First-principles data

According to PBEsol, InAl3N4 [P3m1] (at 8 GPa) has a calculated E_gap of 1.48 eV. According to PW91, beta-Sn has a density of states N(E) averaged over approximately EF ± 0.2 eV of 0.506 states/eV per atom and a Fermi-surface average of vF of 12.39 10⁵ m/s. According to PBEsol, BaBiO3 [Pm-3m] has a mean atomic volume of 16.6 Å3/atom. Experimentally, BaBiO3 (C2/m) has a volume of 16.51 Å³/atom (diffraction). According to PBE, KLuSTe [R3m] has a calculated density of 5.233 g/cm^3, an average nearest-neighbor distance ⟨dNN⟩ of 2.951 Å, an a-axis length of 4.178 Å, a c-axis lattice parameter of 23.53 Å and a mean Lu-site bond distance (CN = 6) of 2.888 Å. According to LDA+U, α-V2O5 [Pmmn] (-1.2% biaxial strain in the (001) plane) has a calculated Eg (direct) of 2.315 eV. Measurements on unstrained V2O5 (Pmmn) find a smallest direct gap of 2.3 eV (powder, diffuse reflectance). At the revPBE level, CSiO4 [P21] (remark: doubtful: it includes the strain energy of another functional's geometry) shows a ΔHf of -1.65 eV atom⁻¹. At the PBE level, SnSi7 [R3m] (-2% biaxial strain in the (0001) plane) shows an E_strain of 9.609 meV per atom and an average in-plane stress (tensile positive) of -3.560 GPa. At the PBE level, MnZn4S5 [P63mc] shows a magnetic moment of 0.50 μB/atom.